Mg3ZnO4 (P4/mmm) by RPBE+D3 -> energy relative to the R-3m structure 0.70 meV/atom
tungsten rhenium sulfide (WReS4) (P-3m1) by PBE+D3(BJ) (remark: doubtful) -> density of states within about 0.4 eV of the Fermi level 0.449 states/eV per atom
magnesium zinc scandium oxide (MgZnSc4O8) (F-43m) by MACE-MPA-0 (machine-learned potential) -> volume 12.2 Å³ per atom
Ga3AlSb4 (Amm2), -2% uniaxial strain along [010] by PBE0@PBE -> calculated band gap 1.51 eV
KBa4Sb3O (I4/mcm), -1% uniaxial deformation along [001] by MACE-MPA-0 (machine-learned potential) -> energy relative to the unstrained cell 0.460 meV/atom, uniaxial stress, positive in tension -0.403 GPa
titanium niobium nitride (TiNbN2) (P4/mmm), lattice parameters set to HfNbN2 values by DFT (PBEsol) -> mean distance to the nearest neighbour 2.218 Å, mean distance from the Ti site to its 6 nearest neighbours 2.219 Å
TlBr (thallous bromide) (F-43m) by DFT (PBE) -> volume 52.7 Å³ per atom; vs measured: TlBr (Pm-3m): volume 31.52 Å³/atom (diffraction)
MgGeN2 (P21/c) by DFT (PBE) -> volume 13.0 Å³ per atom
1T-platinum diselenide, under 1 GPa pressure by PBE+D3(BJ) -> lattice constant a 3.765 Å, lattice constant c 4.750 Å, density 10.05 g/cm³, mean distance to the nearest neighbour 2.522 Å, shortest distance from Pt to its first shell of neighbours 2.522 Å, longest distance from Pt to its first shell of neighbours 2.522 Å; vs measured: PtSe2 (P-3m1) at ambient pressure: a = 3.728, c = 5.031 Å (diffraction), density 9.53 g/cm³
zirconium nickel germanide (ZrNiGe) (F-43m), lattice parameters set to TiNiGe values by DFT (PBE) -> elastic constant C44 100.5 GPa
Re (rhenium) (P63/mmc), +2% uniaxial deformation along [0001] by DFT (PBE) -> mean transverse strain -0.471 %
scandium bismuth iron oxide (ScBiFe2O6) (P4/mmm) by DFT (r2SCAN) -> magnetic moment 0.63 μB per atom